How well do first-principles methods describe C10H12N2O7 (P1)?

### Volume
| source | value | notes |
|---|---|---|
| r2SCAN+rVV10 | 8.74 Å³/atom | calculated |
| expt. | 9.33 Å³/atom | 298 K, diffraction |